Computed values

PBE+D3(BJ) gives tantalum disulfide [R-3m] an atomic volume of 19.0 Å3/atom. In experiments on TaS2 (Fmm2), the volume is 35.06 Å³/atom (diffraction).

PBE gives TaBiPb$_2$O$_6$ [Fm-3m] a m$_e$* of 0.33 m_0.